TaNbN2 (P321) (+1.5% uniaxial strain along [1-100]) was studied in SevenNet-l3i5 (machine-learned potential), where its strain energy E_s equals 1.980 meV/atom and its σ (uniaxial, tension positive) equals 3.670 GPa.
Within SCAN, Mo4S3Se3Te2 (Pm) (remark: doubtful: it includes the strain energy of another functional's geometry) is found to have a formation energy per atom of -0.6 eV per atom.
Within GW (G0W0@PBE), Sc2GaN3 (P-3m1) is found to have a theoretical band-gap energy of 1.8 eV.
In2NP (Pmc21) (-1% uniaxial strain along [100]) was studied in PBEsol, where its strain energy E_s equals 0.715 meV/atom and its σ (uniaxial, tension positive) equals -1.148 GPa.
Cu6InBi (Pmm2) ((001) in-plane biaxial strain of +1.5%) was studied in LDA, where its volume equals 14 Å³ per atom.
Co4BC (I422) was studied in PET-OMat-S (machine-learned potential) (remark: without LO-TO splitting), where its ω_max(Γ) equals 528 1/cm.
Within GFN1-xTB (tight binding), ordered Mo0.25W0.75S1.5Se0.5 (Cm) (uniaxial [001] strain of +0.8%) (remark: doubtful) is found to have an electron effective mass of 0.93 m_0.
Within PBEsol, ordered GeS0.5Se0.25Te0.25 (Pmmm) (remark: doubtful) is found to have a volume of 21 Å³ per atom.
defect chalcopyrite zinc aluminum selenide ([001] axis strained by -3%, remaining dimensions unchanged) was studied in PBE (remark: doubtful), where its hole eff. mass (directional harmonic avg.) equals 0.422 m_0.
ordered Zr0.5Ti0.5Se2 (I-4m2) was studied in r2SCAN, where its density of states N(E) averaged over approximately E_F ± 0.2 eV equals 0.146 states/eV per atom.
lithium calcium germanate (Li2CaGeO4) (I-42m) ((001) in-plane biaxial strain of -0.5%) was studied in PW91, where its theoretical smallest valence-to-conduction band gap at the same k-point equals 4.310 eV.
ordered RuGe0.5Si0.5 (P2_1) (uniaxial [010] strain of -1.5%) was studied in PET-OMAD-S (machine-learned potential), where its volume equals 13 Å³ per atom.
RbAlSiO4 (P6_3) was studied in PBE, where its electron effective mass equals 0.46 m_0.
Within PBEsol, cubic HfO2 (Fm-3m) is found to have a density of 11.05 g/cm³. Experiment gives it a density of 10.43 g/cm³ (cubic).
Within PBEsol, Si2CGe (R3m) ((0001) in-plane biaxial strain of +3%) is found to have a density of states N(E) averaged over approximately E_F ± 0.2 eV of 0.073 states/eV per atom, a strain energy E_s of 17.88 meV/atom and a ⟨σ_∥⟩ (tension positive) of 5.737 GPa.
Within PET-OMat-S (machine-learned potential), CO2 (C2/c) is found to have a volume of 7 Å³ per atom. In the lab, CO2 (Pa-3) shows a volume of 14.82 Å³/atom (150 K, diffraction).
Hf3V2Al3 (P6_3/mcm) was studied in MACE-MPA-0 (machine-learned potential), where its lowest ω_opt(Γ) (< 0 if imaginary) equals 10.83 1/cm.
Within HSE03, KNbO3 (Pm-3m) (+2.4% uniaxial strain along [111]) is found to have a theoretical smallest valence-to-conduction band gap at the same k-point of 2.981 eV.
Within LDA, TiSi2O6 (C222) (C222 site ordering, fraction of unlike pairs = 67%) is found to have an a-axis length of 5.124 Å, a b-axis length of 9.369 Å, a c-axis length of 5.798 Å, a density of 2.387 g/cm³ and a mean nearest-neighbour distance of 1.634 Å.
Within PBE, CrGa2O4 (Fd-3m) (remark: not the ground state) is found to have a theoretical band-gap energy of 0.0 eV.
Within GFN1-xTB (tight binding), In2GaP2As (P3m1) is found to have a G_VRH of 22.51 GPa, a Young's modulus (Voigt–Reuss–Hill average) of 60.47 GPa, an elastic stiffness constant C11 of 98.72 GPa, an elastic stiffness constant C12 of 45.72 GPa, an elastic stiffness constant C13 of 43.00 GPa and an elastic stiffness constant C33 of 119.0 GPa.
A two-dimensional crystal of ZrPtSe4 was studied in PBEsol, where its electron affinity equals 4.9 eV.
Within PBE, YIn2GaAs4 (Pmm2) is found to have a density of states N(E) averaged over approximately E_F ± 0.2 eV of 0.505 states/eV per atom.
Within PET-OMAD-S (machine-learned potential), R8 germanium is found to have an elastic stiffness constant C44 of 41.13 GPa, a Hill-averaged Poisson ratio of 0.240, a Vickers hardness predicted by an empirical model of 5.553 GPa, a v_L (polycrystal) of 4.262 km s⁻¹, a speed of sound (shear waves, polycrystal) of 2.493 km s⁻¹ and a Debye temperature Θ_D from the average sound velocity of 301.3 K. When Ge (Fd-3m) is measured, the Poisson's ratio is 0.26 (296 K), the microindentation hardness is 7.644 GPa, the longitudinal speed of sound is 5.41 km/s and the transverse speed of sound is 3.18 km/s (298 K, quasi-isotropic). When Ge (phase not stated) is measured, the Debye temperature is 373 K (from elastic constants, T to 0 K).